DFT results

Compound & Space group & Case & Method & Calculated band gap [eV] & expt. \\
\hline
HfSiO$_{4}$ & P$\bar{4}$2$_{1}$m & - & GW (G0W0@HSE06) & 5.48 & HfSiO4 (amorphous): band gap = 6.0 eV \\
Mg$_{2}$Cd$_{3}$Te$_{5}$ & R3m & -2% (10$\bar{1}$0) biaxial strain & hybrid DFT (HSE06) & 1.97 & Cd0.6Mg0.4Te (alloy, F-43m): band gap = 2.35 eV (film, 5 K) \\
Zn6S3Se2Te & P3m1 & - & HSEsol+SOC & 0.89 & - \\
ilmenite-type MgGeO3 & R-3 & - & B1WC & 5.63 & MgGeO3 (Pbca): optical gap = 5.68 eV (polycrystal, 295 K, diffuse reflectance) \\
Na$_{3}$Li$_{3}$TePo$_{2}$ & Imm2 & - & hybrid DFT (HSE06) & 2.52 & - \\
Sr$_{2}$CdSe$_{2}$F$_{2}$ & P$\bar{4}$m2 & with the lattice vectors of Ba$_{2}$CdSe$_{2}$F$_{2}$ & DFT (r2SCAN) & 1.94 & - \\
Be3CdSeTe3 & R3m & - & hybrid DFT (HSE06) & 1.73 & - \\
Be$_{5}$Se$_{2}$Te$_{3}$ & I$\bar{4}$m2 & under 12 GPa pressure & sX-LDA & 1.82 & - \\
V$_{3}$Cu$_{2}$ & I4/mmm & - & HISS & 0.00 & - \\
LaScSe3 & Pnma & - & r2SCAN+SOC & 1.54 & - \\
MgCdSSe & P3m1 & under 2 GPa pressure & DFT (LDA) & 1.25 & - \\
MgHfN$_{2}$ & R$\bar{3}$m & -0.5% strain applied along the [0001] axis & rVV10 & 1.29 & - \\
SnHfO$_{3}$ & R3m & - & DFT-PBEsol & 2.66 & - \\
Sc3CuGa5 & P-62m & - & r2SCAN+D3(BJ) & 0.00 & - \\
Cd$_{3}$GeI$_{8}$ & R$\bar{3}$m & +0.5% (0001) biaxial strain & hybrid DFT (HSE06) & 2.49 & - \\
m-HfO$_{2}$ & - & -2.4% strain applied along the [100] axis & DFT (LDA) & 3.92 & unstrained HfO2 (monoclinic, P21/c): band gap = 5.7 eV \\
SnSTe & C2/m & - & DFT (LDA) & 0.00 & - \\
ZnCdS$_{2}$ & Pmc2$_{1}$ & - & hybrid DFT (HSE06) & 2.65 & - \\
La$_{2}$GaAl$_{2}$Ge & P$\bar{6}$m2 & -0.5% (0001) biaxial strain & DFT-PBEsol & 0.00 & - \\
ZnLi$_{3}$ & I4/mmm & with the lattice vectors of ZnAl$_{3}$ & DFT (LDA) & 0.00 & - \\
MgCu$_{2}$In$_{2}$S$_{5}$ & Cm & +4.5% (010) biaxial strain & DFT-PBEsol & 0.00 & - \\
Ba$_{2}$LaTaO$_{6}$ & R$\bar{3}$ & -2.4% (10$\bar{1}$0) biaxial strain & hybrid DFT (HSE06) & 5.06 & - \\
Nb$_{2}$CoSi$_{2}$ & Immm & - & DFT (r2SCAN) & 0.00 & - \\
MgCd$_{4}$Se$_{5}$ & I$\bar{4}$ & - & hybrid DFT (HSE06) & 1.92 & - \\